DFT results

Calculations on V4SiC2 [No. 194] with r2SCAN yield a volume per atom of 11.1 A^3/atom. With PBE0, we obtain for Tl4Si5O12 [No. 15] a volume per atom of 17.4 A^3/atom. When it is measured, the volume is 16.57 Å³/atom (293 K, diffraction). Calculations on delafossite YCuO2 [No. 166] with r2SCAN yield a volume per atom of 15.3 A^3/atom. With r2SCAN+rVV10, we obtain for NiGeSb [No. 61] a volume per atom of 17.6 A^3/atom.